formula & symmetry & case & measured & functional & remark & result \\
\hline
ordered In$_{0.75}$Ga$_{0.25}$Te & - & atomically thin sheet, +4.5% equibiaxial in-plane strain & - & PBE & doubtful & harmonic average of the effective mass of holes over crystal directions 1.101 m_e; energy difference ΔE with respect to the unstrained lattice 23.68 meV/atom \\
Na$_{6}$CS & P-6m2 & - & - & PBEsol & - & ΔH$_{f}$ 0.15 eV atom⁻¹ \\
ordered Cd$_{0.5}$Zn$_{0.5}$F$_{2}$ & I4$_{1}$/amd & - & - & PBE & - & conduction-band effective mass 0.37 m_e \\
MgCr$_{2}$O$_{4}$ & Fd-3m & constrained to the MgTi$_{2}$O$_{4}$ lattice & unstrained MgCr2O4 (Fd-3m): ordered moment 2.63 μB (for Cr, 4.2 K) & PBEsol & - & Hill shear modulus 74.41 GPa; isotropic Young's modulus in the Voigt–Reuss–Hill (VRH) scheme 193.0 GPa; elastic constant C$_{11}$ 227.6 GPa; elastic constant C$_{12}$ 123.9 GPa; elastic constant C$_{44}$ 94.78 GPa; maximum spin magnetic moment on a single atom 2.430 μB \\
PbSi$_{3}$C$_{2}$Ge$_{2}$ & P3m1 & - & - & WC & - & density of states within about 0.2 eV of the Fermi energy 0.174 states/eV per atom \\
GeBi$_{2}$Ga$_{2}$Te$_{7}$ & P-3m1 & - & - & PBE & - & density of states within about 0.4 eV of the Fermi energy 0.349 states/eV per atom \\
BaSrHf2O6 & P4/mmm & -2% biaxial strain in the (100) plane & - & PET-OMat-S (machine-learned potential) & - & cell volume per atom 14.1 A^3/atom \\
sylvanite (AuAgTe$_{4}$) & - & - & - & MACE-MPA-0 (machine-learned potential) & - & ΔH$_{f}$ -0.10 eV atom⁻¹ \\
ordered Sn$_{0.5}$Ge$_{0.5}$Se & - & atomically thin sheet, +3% equibiaxial in-plane strain & - & LDA & - & energy difference ΔE with respect to the unstrained lattice 12.91 meV/atom; mean normal membrane stress (tension positive) 3.007 N/m \\
YSn$_{3}$ & Fm-3m & under 2 GPa & - & LDA & doubtful & mean carrier speed at the Fermi energy 6.076 10⁵ m/s \\
K$_{2}$Zn$_{3}$N$_{2}$Te & P6/mmm & under 0.5 GPa & - & BLYP & - & calculated minimum direct energy gap 0.628 eV \\
rock-salt AgCl & - & +3% [001] uniaxial strain, lateral dimensions fixed & unstrained AgCl (Fm-3m): smallest direct gap 5.1 eV (roughly, at an unstated temperature, from the absorption edge) & PBE & - & calculated minimum direct energy gap 2.909 eV \\
VN & P6$_{3}$mc & - & VN (Fm-3m): volume 8.79 Å³/atom (diffraction) & PBEsol & - & cell volume per atom 10.4 A^3/atom \\
Li$_{2}$Mn$_{2}$CoO$_{8}$ & C2/m & (001) in-plane biaxial strain of +2%, no out-of-plane cell relaxation & - & PBEsol & doubtful & magnetization M 0.23 Bohr magnetons per atom \\
MgSnN$_{2}$ & P3m1 & - & - & PET-OMAD-S (machine-learned potential) & - & Hill shear modulus 59.60 GPa; isotropic Young's modulus in the Voigt–Reuss–Hill (VRH) scheme 153.7 GPa; elastic constant C$_{11}$ 221.5 GPa; elastic constant C$_{12}$ 96.21 GPa; elastic constant C$_{13}$ 65.22 GPa; elastic constant C$_{33}$ 203.7 GPa \\
ordered In$_{0.5}$Ga$_{0.5}$S & P-6m2 & uniaxially strained by -2.4% along [0001] & - & PBE+D3(BJ) & - & energy difference ΔE with respect to the unstrained lattice 1.888 meV/atom; tension-positive uniaxial stress -1.030 GPa \\